{"compound": "BaAgAs", "space_group": "P6_3/mmc, no. 194", "observed": "a = 4.607, c = 8.915 Å (powder XRD)", "method": "LDA", "density [g/cm³]": 6.853, "mean distance to the nearest neighbour [Å]": 2.875, "lattice constant a [Å]": 4.517, "lattice constant c [Å]": 8.781, "mean distance from the Ba site to its 12 nearest neighbours [Å]": 3.409}